DFT results

- Sr3VRuO7 (I4mm, tetragonal), neutral vanadium self-interstitial, 24-site supercell: DFT (PBE) (remark: doubtful) electronic DOS in a window of about ±0.4 eV centered on the Fermi energy 0.489 states/eV per atom, total magnetic moment per cell 3.883 μB, maximum spin magnetic moment on a single atom 1.585 μB
- 6H-ZnSe (P63mc), Li substituting for Zn (site 1 of 3), 1 in 18: DFT (PBE) (remark: doubtful: it includes the strain energy of another functional's geometry) substitution energy E_sub 0.20 eV
- AgBiO2 (Pmc21, orthorhombic): DFT (PBE) compression modulus 45 GPa
- wurtzite zinc(II) oxide (P63mc, hexagonal), (10-10) surface plane, slab thickness = 11.2 Å: HSE06@PBE computed lowest direct band-gap energy E_dir 2.585 eV [observed: bulk ZnO (P63mc): band gap 3.37 eV (powder, 10 K, photoluminescence)]
- luzonite-type In0.75Ga0.25As (P-43m, cubic), neutral In vacancy, 32-site supercell: HSE03 (remark: doubtful) total magnetic moment per cell 3 μB
- W3Ge2Si4 (C2/m, monoclinic): DFT (LDA) volume 13.6 Å³/atom
- Ga2NAs (P3m1, trigonal), (11-20) surface plane, slab thickness = 7.1 Å: DFT (LDA) CBM depth below vacuum 4.51 eV
- Al2GaN3 (P3m1, trigonal), Cd at the Al position (site 1 of 4), substituted fraction x = 1/16: DFT (r2SCAN) total magnetic moment per cell 1 μB, maximum spin magnetic moment on a single atom 0.225 μB
- NiFe (Fmmm, orthorhombic), Cu at the Ni position (next to 7 Fe and 5 Ni), 25% Cu-doped: WC electronic DOS in a window of about ±0.4 eV centered on the Fermi energy 0.802 states/eV per atom, spin polarisation in the vicinity of the Fermi level -46.68 %, total magnetic moment per cell 12.19 μB, maximum spin magnetic moment on a single atom 2.673 μB
- β-tin(IV) nitride, (0001) surface plane, slab thickness = 8.7 Å: DFT (r2SCAN) ionisation energy 5.87 eV [observed: Sn3N4 (Fd-3m): ionisation energy 5.9 eV (film)]
- ordered Sc0.75Al0.25N (C2/m, monoclinic), neutral Sc vacancy (site 1 of 2), 32-atom supercell, elemental reference states: MACE-MPA-0 (machine-learned potential) formation energy 7.34 eV
- rock-salt cesium chloride, (110) surface plane, slab thickness = 14.6 Å: MS2 CBM depth below vacuum 0.82 eV
- alpha-magnesium hydride (P42/mnm, tetragonal), (001) surface plane, slab thickness = 12.0 Å: DFT (r2SCAN) (remark: doubtful: it includes the strain energy of another functional's geometry) surface energy per unit area 0.81 J/m^2
- HfZr2N3 (P-3m1, trigonal), (10-10) surface plane, slab thickness = 11.1 Å: DFT (LDA) electronic DOS in a window of about ±0.2 eV centered on the Fermi energy 0.380 states/eV per atom
- BeCdHgSe3 (P3m1, trigonal), Au at the Hg position, substituted fraction x = 1/4: DFT (LDA) (remark: doubtful: the moment doesn't fit the electron count, so bands are partly filled on this k-mesh) total magnetic moment per cell 0.550 μB, maximum spin magnetic moment on a single atom 0.095 μB
- LaCu2Ge2 (I4/mmm, tetragonal), (100) surface plane, slab thickness = 8.5 Å: DFT (r2SCAN) electronic DOS in a window of about ±0.2 eV centered on the Fermi energy 0.484 states/eV per atom
- ScBi2AlO6 (R3, rhombohedral): DFT (r2SCAN) Hill shear modulus 54.73 GPa, Young's modulus E in the Hill approximation 140.5 GPa, elastic modulus C11 235.9 GPa, elastic modulus C12 111.0 GPa
- GeTe3S (Cm, monoclinic), free-standing 2D crystal, number of layers: 1: DFT (LDA) (remark: doubtful) WF 5.17 eV
- CdAsO3, free-standing 2D crystal: DFT (PBE) ionisation energy 7.28 eV
- ordered SrZr0.5Ti0.5O3 (Fm-3m, cubic): DFT (PBEsol) ω_max(Γ) of the simulation cell 843.8 cm⁻¹
- W3MoSSe7 (P3m1), Bi substituting for W (site 3 of 3), 1 in 9: PET-OMat-S (machine-learned potential) (remark: doubtful: it includes the strain energy of another functional's geometry) substitution energy E_sub 4.40 eV
- ordered Ta0.5Nb0.5P (P-6m2, hexagonal), Hf at the Ta position, substituted fraction x = 1/9: DFT (PBE) substitution energy E_sub -0.18 eV
- rock-salt lead(II) selenide, neutral Li interstitial defect, 32-atom supercell, elemental reference states: PET-OMAD-S (machine-learned potential) formation energy -0.81 eV
- ordered Mg0.75Zn0.25F2 (Pmmm, orthorhombic), neutral F vacancy (site 2 of 4), 36-site supercell: DFT (PBE) (remark: doubtful) total magnetic moment per cell 1 μB
- ordered In0.5Al0.5N (R3m, rhombohedral), (11-20) surface plane, slab thickness = 6.7 Å: PBEsol+D3 ionisation energy 5.25 eV
- MgCdZnO3 (P3m1): DFT (PBE) compression modulus 144 GPa
- Ga7PAs4Sb2 (Cm, monoclinic), neutral As-on-Ga antisite defect (site 5 of 7), 42-site supercell: DFT (LDA) computed gap between the highest occupied and lowest unoccupied levels 0.000 eV
- Al2TaVO8 (I-4, tetragonal): DFT (r2SCAN) formation energy from the elements -2.85 eV per atom
- PbFCl-type BaFBr, neutral Ba vacancy, 24-site supercell: DFT (PBE) (remark: doubtful) total magnetic moment per cell 0.000 μB
- fluorite-type strontium chloride: HSE06@PBE computed largest energy gap near the Fermi level 6.563 eV, computed gap between the highest occupied and lowest unoccupied levels 6.563 eV [observed: band gap 7.5 eV (Cl K and L2)]
- Li4Sr3PbN4 (I-42m, tetragonal): DFT (PBE) electron band mass 1.14 mₑ
- SnHfO4 (Cmmm, orthorhombic), (100) surface plane, slab thickness = 6.8 Å: DFT (r2SCAN) computed band gap 2.32 eV